NiPdRh4S8 [F-43m], +2.4% biaxial strain in the (001) plane, other dimensions held by PBE → density of states within about 0.4 eV of the Fermi level 0.675 states/eV per atom, energy relative to the unstrained cell 14.72 meV/atom, mean in-plane stress, positive in tension 5.372 GPa
KTlCr2F6 [Fm-3m], +3% biaxial strain in the (001) plane, other dimensions held by AM05 → net moment 0.80 μB/atom
Sr2CdReO6 [Fm-3m] by SevenNet-l3i5 (machine-learned potential) (remark: without LO-TO splitting) → top optical phonon 807 cm-1
TiMo3S6Se2, 2D form, +2% in-plane biaxial strain by HSE06 (remark: doubtful: the step to a band edge, which was taken from another method's bands, may not hold here) → electron affinity 5.79 eV
SrTaTe3 [P6_3/mmc] by PBEsol → density of states within about 0.2 eV of the Fermi level 0.451 states/eV per atom
Ti4CdSnC2 [P-6m2] by rSCAN → density of states within about 0.2 eV of the Fermi level 0.335 states/eV per atom
IrNi3Ge2Si2 [Pm], +3% biaxial strain in the (001) plane by PBEsol → lattice constant a 5.461 Å, lattice constant b 3.494 Å, lattice constant c 5.641 Å, density 8.790 g/cm³, mean distance to the nearest neighbour 2.344 Å, shortest distance from Ge to its first shell of neighbours 2.386 Å
Mg4ZnO5 [I4/m] by PBE+D3(BJ) → elastic constant C33 282.8 GPa, elastic constant C44 130.7 GPa, Poisson's ratio (Hill average) 0.210, longitudinal speed of sound in a polycrystal 8.595 km/s, transverse speed of sound in a polycrystal 5.205 km/s, elastic Debye temperature 803.2 K
wurtzite GaAs [P63mc] by r2SCAN → elastic constant C13 27.16 GPa, elastic constant C33 174.8 GPa, elastic constant C44 37.12 GPa, Poisson's ratio (Hill average) 0.236, Vickers hardness (empirical estimate) 7.042 GPa, longitudinal speed of sound in a polycrystal 5.058 km/s; vs measured: GaAs (F-43m): longitudinal speed of sound = 5150 m/s; GaAs (phase not stated): Knoop hardness = 750 kgf/mm² (single crystal, 25 g indentation load); GaAs (sphalerite, F-43m): Poisson's ratio = 0.29
ZrVC2 [R-3m] by PBE (remark: doubtful) → lattice constant c 15.33 Å
RbGaCuAs2 [P-4m2], external pressure of 6 GPa by PBE → computed band gap 0.00 eV
InGa2AlO6 [R3] by WC → mean electron mass 0.24 m_e
TaV3O8 [Amm2] by PBEsol → lattice constant a 5.917 Å, lattice constant b 5.721 Å, lattice constant c 8.500 Å, density 5.330 g/cm³, mean distance to the nearest neighbour 1.819 Å, shortest distance from V to its first shell of neighbours 1.680 Å
Zr3TiS8 [P-43m] by PBEsol → density 4.096 g/cm³, mean distance to the nearest neighbour 2.458 Å, lattice constant a 6.165 Å, mean distance from the S site to its first shell of neighbours 2.495 Å
ZnGeN2 (zinc germanium dinitride) [R3m], +1.6% biaxial (0001) strain at constant perpendicular cell length by PW91 → lowest optical phonon at the zone centre (negative if imaginary) 117.1 cm⁻¹
rock-salt zirconium(III) nitride [Fm-3m] by PBEsol → density of states within about 0.2 eV of the Fermi level 0.324 states/eV per atom, mean Fermi velocity 10.42 10⁵ m/s, shear modulus (Hill average) 165.1 GPa, Young's modulus (Hill average) 411.8 GPa, elastic constant C11 598.2 GPa, elastic constant C12 108.2 GPa; vs measured: shear modulus = 157 GPa (cubic rocksalt), Young's modulus = 510 GPa (fcc), C11 = 471 GPa (rock salt), C12 = 88 GPa (rock salt)
Se [P3121] by MACE-MPA-0+D3(BJ) (machine-learned potential) (remark: doubtful: it relaxed to a cell whose proportions differ from the given one's by over 8%) → volume 28.7 Å³/atom; vs measured: volume = 27.26 Å³/atom (diffraction)
GeSi2N4 [R3m], external pressure of 10 GPa by GLLB-SC → computed band gap 4.79 eV
Heusler LuCu2In [Fm-3m], +0.75% shear strain between [110] and [001] by PBEsol → density of states within about 0.2 eV of the Fermi level 0.329 states/eV per atom, mean Fermi velocity 7.231 10⁵ m/s, energy relative to the unstrained cell 0.165 meV/atom, shear stress 0.445 GPa
pentlandite nonacobalt octasulfide, uniaxial [001] strain of -1% by LDA → density of states within about 0.4 eV of the Fermi level 0.375 states/eV per atom, energy relative to the unstrained cell 0.949 meV/atom, uniaxial stress, positive in tension -2.431 GPa
ZrC (zirconium(IV) carbide) [P6_3/mmc] by r2SCAN+rVV10 → energy of formation -0.88 eV/atom; vs measured: ZrC (Fm-3m): formation enthalpy = -44.1 kcal/mol (298 K)
Ga4N3P [P-6m2] by HSE06@PBE → computed band gap 0.92 eV
Ta2Ru2CN3 [C2/m] by MACE-MPA-0 (machine-learned potential) (remark: doubtful: it relaxed to a cell whose proportions differ from the given one's by over 8%) → lowest optical phonon at the zone centre (negative if imaginary) -258.1 cm⁻¹
Cu12As4S13 tennantite, +2% biaxial (001) strain at constant perpendicular cell length by PBE → density of states within about 0.4 eV of the Fermi level 0.347 states/eV per atom
rutile hafnium(IV) oxide by GW (G0W0 from LDA) → computed smallest direct gap 5.883 eV; vs measured: HfO2 (monoclinic, P21/c): smallest direct gap = 5.61 eV (powder, 300 K, diffuse reflectance)
MoVS4, sheet by LDA → work function 6.18 eV
GaAlO3 [R32], ordered R32 structure with 88% unlike-atom pairs by PBEsol → volume 9.2 Å³/atom
LiAlH4 [I41/a] by PBEsol → lowest optical phonon at the zone centre (negative if imaginary) 142.7 cm⁻¹
Sn3PtS8 [P-3m1], on the lattice of Sn3PtSe8 by HSEsol → computed band gap 0.98 eV
W4Mo3 [Fmm2] by EAM (force field) (remark: without LO-TO splitting) → top optical phonon 269 cm-1
Lu2AsPO8 [I-4m2] by PBE (remark: doubtful: it includes the strain energy of another functional's geometry) → energy of formation -2.54 eV/atom
Cr2Se3 (chromium sesquiselenide) [R-3], uniaxial [0001] strain of +2.25% by SCAN → computed band gap 0.27 eV